DFT results

At the PBE+U level, NaLiNi$_2$F$_7$ [C2/m] shows an average volume per atom of 12.3 Å^3/atom. At the GGA-PBEsol level, wurtzite GaSb ((10-10) in-plane biaxial strain of -3%, no out-of-plane cell relaxation) shows a lowest q = 0 optical phonon frequency ν$_{opt}$ (minus sign if imaginary) of 19.67 1/cm. According to r²SCAN, Hf$_2$Ta$_3$C$_5$ [R-3m] (-2% (0001) biaxial strain) has a mean density of states in a window of roughly ±0.2 eV centred on E$_F$ of 0.242 states/eV per atom. At the GGA-PBE level, ScGaN$_2$ [R-3m] shows a density of 5.562 g/cc, an avg. NN distance r$_{NN}$ of 2.188 angstrom, an a of 3.142 angstrom, a unit cell dimension c of 14.95 angstrom and an avg. NN distance at the Sc site (6 neighbors) of 2.226 angstrom. At the Stillinger-Weber (force field) level, Cd3S2Te [P3m1] shows an average volume per atom of 27.6 Å^3/atom. When unstrained NbN (NaCl type, Fm-3m) is measured, the density is 8.4 g/cm³. When unstrained NbN (P-6m2) is measured, a = 2.94, c = 2.79 Å (diffraction). According to GGA-PBEsol, WC-type NbN (+0.75% (0001) biaxial strain) has an a of 2.956 angstrom, a unit cell dimension c of 2.848 angstrom, a density of 8.241 g/cc, an avg. NN distance r$_{NN}$ of 2.222 angstrom, a d$_{min}$(Nb–first shell) of 2.222 angstrom and a maximum distance from Nb to its first-shell neighbors of 2.222 angstrom. According to DFT-LDA, In$_3$Ga$_2$As$_5$ [R3m] (+0.8% (11-20) biaxial strain) has an average volume per atom of 25.7 Å^3/atom. As measured, unstrained Li2ZrTeO6 (R3) has a volume of 10.69 Å³/atom (diffraction). At the GGA-PBE level, Li$_2$ZrTeO$_6$ [R3] (+0.8% (0001) biaxial strain) shows an average volume per atom of 11.2 Å^3/atom. At the GGA-PBEsol level, Cd3Zn3S5Se [P3m1] shows a m$_e$* of 0.13 m₀. According to GGA-PBEsol, PbBr$_2$ [P4$_2$/mnm] (+1% (001) biaxial strain) (remark: without LO-TO splitting) has a maximum zone-center phonon frequency (no LO-TO splitting) of 147 1/cm. At the GGA-PBE level, an ultrathin sheet of CdI$_2$ shows an ionization energy of 6.41 eV. According to GGA-PBEsol, GaAl$_6$N$_7$ [R3m] has an a of 3.108 angstrom, a unit cell dimension c of 53.28 angstrom, a density of 3.685 g/cc, an avg. NN distance r$_{NN}$ of 1.897 angstrom, a d$_{min}$(N–first shell) of 1.886 angstrom and a maximum distance from N to its first-shell neighbors of 1.954 angstrom. At the GGA-PBEsol level, Ag5In [Pmm2] shows an average volume per atom of 17.5 Å^3/atom. Experiment gives TiO2 (Pbca) a volume of 10.72 Å³/atom (diffraction). According to Buckingham (force field), brookite TiO$_2$ [Pbca] has an average volume per atom of 10.6 Å^3/atom. According to RPBE, beta-NaFeO2-type MgSiN$_2$ (+1% (010) biaxial strain) has a reciprocal of the direction-averaged inverse hole effective mass of 1.450 m₀. According to GGA-PBEsol, TaWMoP$_3$ [Amm2] (under uniaxial strain of -1.2% in the [100] direction) has a mean density of states in a window of roughly ±0.2 eV centred on E$_F$ of 0.409 states/eV per atom, an energy relative to the unstrained structure of 2.272 meV atom⁻¹ and a uniaxial normal stress (compression negative) of -4.300 GPa. At the GGA-PBE level, Nb$_6$Co$_{16}$Si$_7$ G phase shows a maximum atom-resolved spin moment of 0.000 μ_B. According to PBE+D3(BJ), HfZrGe$_2$O$_8$ [Pmm2] has a computed lowest direct bandgap of 1.077 eV. According to GGA-PBEsol, PrRu3B2 [P6/mmm] (-3% biaxial strain in the (0001) plane, other dimensions held) has a mean density of states in a window of roughly ±0.2 eV centred on E$_F$ of 1.313 states/eV per atom, a spin polarisation in the vicinity of the Fermi level of 8.51 %, a maximum atom-resolved spin moment of 0.150 μ_B, an energy relative to the unstrained structure of 82.86 meV atom⁻¹ and a mean in-plane stress σ$_∥$ (positive = tensile) of -20.62 GPa. According to PBE+D3, BiSb$_3$SeTe$_5$ [Cm] ((100) in-plane biaxial strain of -4.5%, no out-of-plane cell relaxation) has an energy relative to the unstrained structure of 43.70 meV atom⁻¹ and a mean in-plane stress σ$_∥$ (positive = tensile) of -5.194 GPa. At the PW91 level, InGa$_2$Sb$_3$ [Cm] (remark: doubtful: it includes the strain energy of another functional's geometry) shows an E − E(Cm order, 44% unlike pairs) of 1.438 meV atom⁻¹. According to LDA+SOC, Nb$_2$CAs MAX phase (+2.4% (0001) biaxial strain) has a mean density of states in a window of roughly ±0.2 eV centred on E$_F$ of 0.339 states/eV per atom. Experimentally, unstrained GaSe (ε, P-6m2) has a highest zone-centre phonon of 308.6 cm⁻¹ (298 K, A1' mode, Raman). According to r2SCAN+D3(BJ)-ATM, δ-GaSe [P6$_3$mc] (-1.2% (0001) biaxial strain) (remark: without LO-TO splitting) has a maximum zone-center phonon frequency (no LO-TO splitting) of 314 1/cm. At the rigid-ion Morse (force field) level, CaSc$_2$Si$_2$O$_8$ [P-3c1] shows an average volume per atom of 14.7 Å^3/atom.